Formula	Symmetry	Functional	Result	observed
UAs	Pm-3m	GGA-PBEsol	elastic constant C12 77.63 GPa; elastic constant C44 23.16 GPa; largest spin moment on one atom 2.166 μB; Poisson's ratio (Hill average) 0.369; longitudinal speed of sound in a polycrystal 3.499 km/s; transverse speed of sound in a polycrystal 1.594 km/s	UAs (Fm-3m): ordered moment 2.2 μB (for U)
FeRhCu₂	P4/mmm, tetragonal	r²SCAN	elastic constant C12 183.9 GPa; elastic constant C13 152.6 GPa; elastic constant C33 232.6 GPa; elastic constant C44 100.0 GPa; largest spin moment on one atom 3.336 μB; Poisson's ratio (Hill average) 0.346	-